{"formula": "antifluorite magnesium stannide", "xc": "GGA-PBEsol", "DOS within ~0.2 eV of EF [states/eV per atom]": 0.080, "arithmetic mean of the Voigt and Reuss shear moduli [GPa]": 28.85, "modulus of elasticity (Hill average) [GPa]": 71.03, "elastic tensor component C11 [GPa]": 76.80, "elastic tensor component C12 [GPa]": 27.62, "elastic tensor component C44 [GPa]": 32.10, "experiment": "shear modulus 34.2 GPa (single crystal, isotropic average of measured single-crystal elastic constants), C11 82 GPa, C12 20.8 GPa (sound velocities), C44 36.6 GPa (sound velocities)"}
{"formula": "orthorhombic MnPt2Al", "sg": "Cmmm", "case": "+3% (010) biaxial strain", "xc": "r²SCAN", "remark": "not the ground state", "DOS within ~0.2 eV of EF [states/eV per atom]": 0.366, "Fermi-surface average of vF [10⁵ m/s]": 6.425, "spin polarization P close to the Fermi level [%]": 15.63, "largest local magnetic moment (spin contribution) [μB]": 4.165, "M_orb for the most magnetic atomic species [μB]": 0.027, "strain energy per atom [meV atom⁻¹]": 13.64}
{"formula": "orthorhombic W4Ru2CoCu", "sg": "Amm2", "case": "+1% axial strain in the [001] direction", "xc": "r²SCAN", "DOS within ~0.2 eV of EF [states/eV per atom]": 0.643, "σ (uniaxial, tension positive) [GPa]": 3.057}
{"formula": "trigonal Co4Pd3Ni3", "sg": "P3m1", "xc": "r2SCAN+rVV10", "DOS within ~0.2 eV of EF [states/eV per atom]": 0.997, "spin polarization P close to the Fermi level [%]": -71.14, "largest local magnetic moment (spin contribution) [μB]": 2.125}
{"formula": "Ti3S4Te2", "sg": "P3m1", "xc": "rev-vdW-DF2", "DOS within ~0.2 eV of EF [states/eV per atom]": 0.417}
{"formula": "tetragonal Lu4ScAl5", "sg": "P4/mmm", "xc": "MS-B86bl", "DOS within ~0.2 eV of EF [states/eV per atom]": 0.394}
{"formula": "LaP", "sg": "Pm-3m", "xc": "PBEsol+D3", "DOS within ~0.2 eV of EF [states/eV per atom]": 0.461}
{"formula": "gray As", "sg": "R-3m", "case": "at 1 GPa", "xc": "LDA+SOC", "DOS within ~0.2 eV of EF [states/eV per atom]": 0.084}
{"formula": "cubic KP6", "sg": "Pm-3m", "xc": "r²SCAN", "remark": "doubtful", "DOS within ~0.2 eV of EF [states/eV per atom]": 0.289}
{"formula": "orthorhombic PdPtNi4B2", "sg": "Amm2", "xc": "WC", "DOS within ~0.2 eV of EF [states/eV per atom]": 0.661}
{"formula": "trigonal Co4In3Ni3", "sg": "P3m1", "case": "in the unit cell of Co4Pd3Ni3", "xc": "GGA-PBEsol", "DOS within ~0.2 eV of EF [states/eV per atom]": 0.970, "spin polarization P close to the Fermi level [%]": -55.75, "largest local magnetic moment (spin contribution) [μB]": 1.720}
{"formula": "tetragonal La2CrCo3P4", "sg": "P-4m2", "xc": "LDA+SOC", "remark": "doubtful", "DOS within ~0.2 eV of EF [states/eV per atom]": 0.517}
{"formula": "cubic Ta6InSn", "sg": "Pm-3", "xc": "r²SCAN", "DOS within ~0.2 eV of EF [states/eV per atom]": 1.281}
{"formula": "monoclinic PtCu", "sg": "C2", "xc": "GGA-PBEsol", "DOS within ~0.2 eV of EF [states/eV per atom]": 0.691}
{"formula": "rhombohedral FeCo4Ga3", "sg": "R-3m", "case": "-3% (0001) biaxial strain", "xc": "GGA-PBEsol", "DOS within ~0.2 eV of EF [states/eV per atom]": 0.440, "spin polarization P close to the Fermi level [%]": 46.97, "largest local magnetic moment (spin contribution) [μB]": 2.656, "strain energy per atom [meV atom⁻¹]": 28.41, "average of the two in-plane principal stresses (tension taken as positive) [GPa]": -13.73}
{"formula": "orthorhombic chrome carbide", "sg": "Cmcm", "case": "(001) in-plane biaxial strain of +3%, no out-of-plane cell relaxation", "xc": "HSE12", "DOS within ~0.2 eV of EF [states/eV per atom]": 0.400}